## calcium hafnium zirconium oxide Ca3Hf2ZrO9 [Cmmm]
PBEsol results
calculated band-gap energy: 3.53 eV

## Ti-Ga-Al compound Ti2GaAl3 [R-3m]
HSE06 results
calculated band-gap energy: 0.00 eV

## hexagonal BN, uniaxial [1-100] strain of +3.6%, laterally clamped
HSE06 results
calculated band-gap energy: 5.26 eV
measured: unstrained BN (hexagonal, P63/mmc): band gap 6.5 eV (approximate value)

## TiBC [P6_3/mmc], in the unit cell of ScBC
PBEsol results
calculated band-gap energy: 0.00 eV

## gallium telluride Ga2Te5 [I4/m], biaxially strained by -2.4% in the (001) plane
DD-PBE0 results
calculated band-gap energy: 1.19 eV
measured: Ga2Te5 (I4/m): smallest direct gap 1.36 eV (film, optical absorption corrected for scattering)

## CrB-type TaB
MS0 results
calculated band-gap energy: 0.00 eV
measured: band gap 0 eV (a metal, no gap)

## Li-Sr-Bi compound LiSrBi [P4/nmm]
HSE06 results
calculated band-gap energy: 1.22 eV

## Y-Ni-Li-Al compound Y3NiLi2Al3 [P-62m], in the unit cell of Y3NiZn2Al3
PBEsol results
calculated band-gap energy: 0.00 eV